According to r²SCAN + SOC, IrPdPt6 in P4/mmm has a magnetocrystalline anisotropy K of 0.058 MJ/m³ and a magnetic anisotropy energy (MAE) of 0.022 meV per magnetic atom.
At the r²SCAN level, GdPdAuSi₂ in No. 119 shows an EFG tensor eigenvalue V_zz for Au of -4.02 ×10²¹ V/m², an Au quadrupolar asymmetry parameter η_Q of 0.02, an abs(C_Q) for Au of 53.1 MHz and a frequency of the uppermost Au NQR line of 26.6 MHz.
At the r²SCAN+U+rVV10 level, Rb₃Ag₂CuCl₈ in No. 12 shows an average Bader charge of Rb of 0.87 e, an average Bader charge of Ag of 0.65 e, an average Bader charge of Cu of 0.92 e and an average Bader charge of Cl of -0.60 e.
At the r²SCAN+rVV10 with HSE06 band edges level, a bilayer with ZrSe₂ on top of PdSe₂ (remark: this method failed a lab check: barrier for holes) shows a valence band offset of the bottom layer with respect to the top layer of 0.000 eV.
At the revTPSS level, Sb₂O₅ in No. 15 shows a cell length a of 12.754 Å, a lattice parameter b of 4.838 Å, a unit-cell parameter c of 5.478 Å and an angle β between lattice vectors a and c of 103.80 °. When it is measured, a = 12.65, b = 4.78, c = 5.42 Å (powder, X-ray diffraction, on the paper's own axes).
At the r²SCAN level, recoil-free γ-ray resonance absorption by iridium-193 in LaIrPt in No. 187 shows an iridium quadrupole splitting Δ of 1.36 mm/s, an EFG tensor eigenvalue V_zz for Ir of 8.85 ×10²¹ V/m² and an Ir quadrupolar asymmetry parameter η_Q of 0.00.
At the r²SCAN level, amorphous Al2O3 on monolayer MoTe2 (remark: a learned potential made the glass; this method failed its lab check) shows a gate insulator density ρ_ins of 3.015 g/cc and an ion-clamped dielectric constant of the insulator of 2.713.
According to r²SCAN + SOC, holes in Sc2W3O12 in Pbcn (remark: The holes are so heavy that they may hop rather than move in bands, which the calculation assumes) has a max. power factor/τ (T = 900 K) of 7.5 ×10¹⁰ W/(m K² s).